| formula | symmetry | system | theory | remark | result | measured |
|---|---|---|---|---|---|---|
| Al5BN6 | P3m1 | - | DFT (r2SCAN) | - | mh* (harmonic average over directions) 0.810 m₀ | - |
| delafossite CuAlO2 | R-3m | -1.6% biaxial strain in the (0001) plane | DFT (PBE) | doubtful | mh* (harmonic average over directions) 1.854 m₀ | unstrained CuAlO2 (delafossite 3R, R-3m): hole mass = 0.9 m_e (single crystal, in the basal plane, 300 K, ARPES) |
| TiO2 | Fd-3m | - | DFT (PBE) | doubtful | mh* (harmonic average over directions) 1.317 m₀ | TiO2 (anatase, I41/amd): hole mass = 0.8 m_e (298 K) |
| rock salt zinc oxide | Fm-3m | (001) biaxial strain, ε = +0.8% | GLLB-SC | - | mh* (harmonic average over directions) 0.850 m₀ | unstrained ZnO (wurtzite, P63mc): hole mass = 0.59 m_e (single value) |
| ordered Sc0.8In0.2N | R-3m | (10-10) biaxial strain, ε = -0.75% | DFT (PBE) | - | mh* (harmonic average over directions) 0.394 m₀; strain energy per atom 1.934 meV per atom; average in-plane stress (σxx + σyy)/2 (tensile > 0) -3.304 GPa | - |
| Li2CdZnF6 | R3 | - | vdW-DF2 | doubtful | mh* (harmonic average over directions) 3.972 m₀ | - |
| Pb7S2Se5 | R-3m | - | DFT (PBE) | doubtful | mh* (harmonic average over directions) 0.137 m₀ | - |
| SnPbHf2O6 | Amm2 | +2% biaxial (010) strain at constant perpendicular cell length | DFT (r2SCAN) | - | mh* (harmonic average over directions) 0.665 m₀; average in-plane stress (σxx + σyy)/2 (tensile > 0) 5.975 GPa | - |
| CuSbTe2 (copper antimony ditelluride) | Pnma | - | LDA+U | - | mh* (harmonic average over directions) 0.493 m₀ | - |
| GeSi2N4 | P2_1/m | +2% [010] uniaxial strain, lateral dimensions fixed | DFT (PBEsol) | - | mh* (harmonic average over directions) 1.074 m₀; longitudinal stress in uniaxial tension (+) or compression (−) 9.265 GPa | - |
| LaLuTa2O8 | C2 | (100) biaxial strain, ε = -3.6% | DFT-LDA | doubtful | mh* (harmonic average over directions) 1.976 m₀ | - |
| Sc2BN3 | P3m1 | - | LAK | - | mh* (harmonic average over directions) 2.142 m₀ | - |
| GeSi3O8 | Fmm2 | at 3 GPa | DFT (r2SCAN) | doubtful | mh* (harmonic average over directions) 1.629 m₀ | - |
| Sb2SeTe2 | - | 2D sheet, uniaxially strained by +1.5% along a shortest lattice vector | DFT (r2SCAN) | doubtful | mh* (harmonic average over directions) 0.469 m₀ | - |
| TiSiO4 | P-3m1 | - | GLLB-SC | - | mh* (harmonic average over directions) 1.597 m₀ | - |
| InAlO3 | R32 | - | DFT (r2SCAN) | doubtful | mh* (harmonic average over directions) 1.716 m₀ | - |
| ordered Ge0.1Si0.9 | I-4 | - | GLLB-SC | - | mh* (harmonic average over directions) 0.228 m₀ | - |
| TlGeI3 | Cmcm | - | DFT (r2SCAN) | - | mh* (harmonic average over directions) 0.442 m₀ | - |
| InGa3Se3S | P3m1 | - | PBE+D3(BJ) | - | mh* (harmonic average over directions) 0.233 m₀ | - |
| 4H-zinc sulfide | P6_3mc | - | DFT (r2SCAN) | - | mh* (harmonic average over directions) 0.438 m₀ | ZnS (phase not stated): hole mass = 0.57 m_e (weighted average) |
| half-Heusler HfPtSn | - | cell parameters taken from TiPtSn | DFT (PBE) | - | mh* (harmonic average over directions) 0.417 m₀ | - |
| 4H-tin disulfide | - | - | PBE+D3(BJ) | - | mh* (harmonic average over directions) 0.756 m₀ | - |
| Ti3Se2O4 | C2 | - | DFT-LDA | - | mh* (harmonic average over directions) 1.470 m₀ | - |
| Al8AsPSb6 | Amm2 | - | DFT (r2SCAN) | doubtful | mh* (harmonic average over directions) 0.338 m₀ | - |